| Crystal | Symmetry | System | Functional | Remark | Result | expt. |
|---|---|---|---|---|---|---|
| Pb2ZrSnO6 | P4mm | - | SevenNet-l3i5 (machine-learned potential) | - | lowest zone-center optical phonon frequency (negative if imaginary) -73.43 cm-1 | - |
| Co2PdPtNi2 | P3m1, No. 156 | - | DFT-PBEsol | - | average volume per atom 12 Å³ per atom | - |
| MgZn2O3 | Cm, No. 8 | Cm atomic arrangement with 50% mixed pairs | HSE06@PBE | - | calculated bandgap energy 3.5 eV | MgZn2O3 (alloy, P63mc): band gap 3.99 eV (film, optical transmission) |
| ZnCdSSe | Pm, No. 6 | +1% uniaxial deformation along [010] | DFT-PBE | - | hole conductivity effective mass (directional harmonic mean) 0.253 m_e; energy relative to the unstrained structure 0.397 meV atom⁻¹; σ_uniaxial (tensile > 0) 0.595 GPa | - |
| CaF2 | Fm-3m, No. 225 | +0.5% equibiaxial strain in (001) | DFT-PBEsol | - | effective mass of electrons 0.54 m_e | - |
| fluorite MgF2 | Fm-3m | -3% uniaxial strain along [110], other dimensions held | DFT-PBE | - | hole conductivity effective mass (directional harmonic mean) 1.971 m_e; energy relative to the unstrained structure 5.744 meV atom⁻¹; σ_uniaxial (tensile > 0) -5.237 GPa | - |
| CrTiTaN3 | P3m1, No. 156 | - | PET-OMat-S (machine-learned potential) | - | average volume per atom 10 Å³ per atom | - |
| NaAgB2C2 | P-3m1, No. 164 | - | vdW-DF-cx | - | calculated bandgap energy 0.0 eV | - |
| TiNbGe4 | F222 | -4.5% biaxial strain in the (001) plane | DFT-PBEsol | - | average volume per atom 15 Å³ per atom | - |
| NiCr2Se4 | Fd-3m | -1.5% uniaxial strain along [001] | DFT-PBE | doubtful | average volume per atom 19 Å³ per atom | - |
| NbW3C4 | Imm2 | - | DFT-PBE | - | unit-cell edge length a 2.948 Å; b 11.43 Å; cell parameter along the c axis 5.121 Å; ρ 13.32 g/cm³; mean nearest-neighbour distance 2.204 Å; shortest center-to-vertex distance in the C coordination polyhedron 2.185 Å | - |
| TaReS2Te2 | Imm2, No. 44 | +1.5% equibiaxial strain in (010) | DFT (r2SCAN) | - | mean density of states in a window of roughly ±0.4 eV centred on EF 0.459 states/eV per atom; energy relative to the unstrained structure 3.613 meV atom⁻¹; mean in-plane stress σ∥ (positive = tensile) 1.616 GPa | - |
| AgF2 | - | 2D slab | DFT-PBEsol | - | mean density of states in a window of roughly ±0.4 eV centred on EF 0.645 states/eV per atom | - |
| CrMnP2S6 | C2 | - | vdW-DF | - | mean density of states in a window of roughly ±0.2 eV centred on EF 0.434 states/eV per atom; spin polarisation near the Fermi level 51.83 %; largest on-site spin moment 4.265 μ_B | - |
| ordered W0.5Mo0.5O3 | P21, No. 4 | +2% equibiaxial strain in (001) | PBE0@PBE | - | calculated Eg^dir 3.514 eV | - |
| InGaSTe | Pmn21, No. 31 | -1.5% uniaxial deformation along [100] | RPBE | - | hole conductivity effective mass (directional harmonic mean) 0.378 m_e | - |
| Cr3Ge | Pm-3n | - | PW91 | - | mean density of states in a window of roughly ±0.2 eV centred on EF 0.744 states/eV per atom | - |
| WVS2Se2 | P3m1 | -2% biaxial strain in the (0001) plane | vdW-DF-cx | - | total magnetic moment per atom 0.1 μB/atom | - |
| MnZnTiO4 | Imma | +1.5% uniaxial strain along [001] | rigid-ion Morse (force field) | - | average volume per atom 11 Å³ per atom | - |
| Ga2PCl | R-3m, No. 166 | - | DFT-PBEsol | - | formation energy -0.3 eV atom⁻¹ | - |
| Mg2ZnO3 | C2/m | -3% biaxial strain in the (010) plane | DFT-PBEsol | - | effective mass of electrons 0.30 m_e | - |
| Mg6CuSn | Amm2, No. 38 | +3% equibiaxial strain in (001) | DFT-PBE | doubtful | energy relative to the unstrained structure 7.115 meV atom⁻¹ | - |
| ordered Zr0.25Ti0.75O2 | Cmmm, No. 65 | -1.6% equibiaxial strain in (010) | DFT-PBE | doubtful | effective mass of electrons 1.00 m_e | - |
| VPF | Cmmm, No. 65 | cell parameters taken from NbPF | DFT-PBE | - | total magnetic moment per atom 0.5 μB/atom | - |